First-principles data

With HSE06 hybrid DFT, we obtain for NiAu2CuSn2 in #71 an atomic volume of 17.7 Å^3/atom.

With r2SCAN meta-GGA, we obtain for Ag2InGaSe4 in #121 (remark: doubtful: the gap is so narrow that the bands may be inverted) an electron effective mass of 0.05 m_e.

With HSE12, we obtain for Pt5Cd in #123 an atomic volume of 15.7 Å^3/atom.

Calculations on CsGaF4 in #123 with r2SCAN meta-GGA yield an atomic volume of 16.2 Å^3/atom.

With SG4, we obtain for Lu2Mg in #194 a calculated band-gap energy of 0.00 eV.

Calculations on hafnium monoxide (HfO) in #189 with MS2 yield an atomic volume of 12.2 Å^3/atom.

Calculations on Ni2InAuSn2 in #115 with r2SCAN meta-GGA yield a formation energy per atom of -0.13 eV atom⁻¹.

With HSE06 hybrid DFT, we obtain for AsCu3 in Pm-3m (at 3 GPa) (remark: without LO-TO splitting) an ω_max(Γ) of 202 1/cm.

Calculations on Ti3MoIr2 in #65 (+0.5% (001) biaxial strain) with r2SCAN meta-GGA yield a cell length a of 4.421 Å, a b-axis lattice constant of 13.22 Å, a unit cell dimension c of 3.089 Å, a density ρ of 11.48 g cm⁻³, a mean nearest-neighbour distance of 2.675 Å and a shortest Ti–X distance (X in the first shell) of 2.652 Å.

With vdW-DF-cx, we obtain for germanium tetrafluoride (GeF4) in #217 (external pressure of 4 GPa) an atomic volume of 13.5 Å^3/atom. Measurements on GeF4 (I-43m) at ambient pressure find a volume of 16.50 Å³/atom (diffraction).

With PET-OMat-S (machine-learned potential), we obtain for Pd4InGaAl4 in #12 a formation energy per atom of -0.63 eV atom⁻¹.

Calculations on CaMgS2 in #123 (+2.4% (001) biaxial strain) with r2SCAN meta-GGA yield an atomic volume of 21.4 Å^3/atom.

With r²SCAN+D3(BJ), we obtain for Bi2S2Se in R-3m (+0.8% uniaxial strain along [1-100]) an E_strain of 0.369 meV atom⁻¹ and a uniaxial tensile stress (negative in compression) of 0.555 GPa.

Calculations on Zr4NiSn in #97 with DFT (PBEsol) yield a (ρλ)_ab of 19.83 10⁻¹⁶ Ω m², a ρλ product along [001] of 12.51 10⁻¹⁶ Ω m², a Hill-averaged Poisson ratio of 0.369, a longitudinal acoustic velocity (polycrystalline average) of 4.723 km/s, an aggregate shear-wave velocity VS of 2.154 km/s and a ΘD (elastic) of 266.0 K.

Calculations on LaSeO3F in #11 with DFT-LDA yield a formation energy per atom of -2.48 eV atom⁻¹.

With DFT (PBEsol), we obtain for KS in P63/mmc a lowest zone-center optical phonon frequency (negative if imaginary) of 57.08 1/cm.